Calculated properties

We ran PBEsol on dilithium peroxide (Fm-3m) and found that its density of electronic states g(E) within roughly 0.2 eV on either side of the Fermi level is 1.234 states/eV per atom, its mean carrier speed at the Fermi energy is 2.532 10⁵ m/s and its structural energy difference relative to the P63/mmc form is 511.1 meV atom⁻¹.
We ran r2SCAN on CoSr2B2O6 (C2/m) (under biaxial strain of -1.5% in the (001) plane) and found that its net magnetic moment μ is 0.27 μ_B/atom.
When Ir7CoRu4 (C2) (-2.4% uniaxial strain parallel to [010]) is calculated with r2SCAN, the largest Ru–ligand distance in the first coordination shell is 2.714 Å and the average strain perpendicular to the loading direction is 0.536 %.
When IrLaMgGe2 (F222) (ordered I-4m2 structure) is calculated with r2SCAN+SOC, the density of electronic states g(E) within roughly 0.4 eV on either side of the Fermi level is 0.468 states/eV per atom.
When Zn4HgS3Se2 (Imm2) is calculated with r2SCAN, the atomic volume is 22.0 Å³ per atom.
When cubic cuprous nitride (+1.6% biaxial strain in (110), no Poisson relaxation) is calculated with WC, the computed direct band gap is 0.642 eV. In the lab, Cu3N (cubic anti-ReO3, Pm-3m) shows a smallest direct gap of 1.68 eV (film, 300 K, FTIR transmission and reflection).
We ran r2SCAN on Cu9Ni (Cm) (-1% uniaxial strain parallel to [001]) and found that its density of electronic states g(E) within roughly 0.2 eV on either side of the Fermi level is 0.363 states/eV per atom, its energy relative to the unstrained structure is 0.446 meV atom⁻¹ and its uniaxial tensile stress (negative in compression) is -1.236 GPa.
We ran PBE0 on perfluoromethane (Cmc21) and found that its computed VBM–CBM gap is 12.49 eV.
We ran TASK on MnPd3Zn4 (P4/mmm) (+2% biaxial strain in the (001) plane) and found that its net magnetic moment μ is 0.49 μ_B/atom.
When W2AlCuO8 (P-3m1) is calculated with r2SCAN, the strong-absorption onset (α = 10 μm⁻¹) is 2.248 eV, the optical reflectance for 589 nm light is 19.46 %, the n at 589 nm is 2.563, the extinction coefficient k at 589 nm is 0.183, the n at 193 nm is 1.940 and the extinction coefficient k at 193 nm is 0.748.
When NiCeSi (P63/mmc) is calculated with vdW-DF2, the formation enthalpy is -0.70 eV atom⁻¹.
When SiSe2 (I-42d) (at 6 GPa) is calculated with DD-RSH-CAM, the computed VBM–CBM gap is 2.75 eV. Experimentally, SiSe2 (phase not stated) at ambient pressure has a band gap of 2.4 eV.
We ran HSE06+D3(BJ) on V2WTaS8 (Pmm2) (↑↓↑↓ spin stacking of (010) planes) and found that its computed VBM–CBM gap is 0.00 eV.
When Ag2AlGaSe4 (I-4) (-0.8% biaxial strain in the (001) plane) is calculated with r2SCAN, the CBM effective mass is 0.13 mₑ.
We ran r2SCAN on scandium disilicide (Cmcm) and found that its largest Sc–ligand distance in the first coordination shell is 2.931 Å.
When SnAuRhSc (I-4m2) is calculated with r2SCAN (remark: doubtful), the lattice parameter c is 7.280 Å.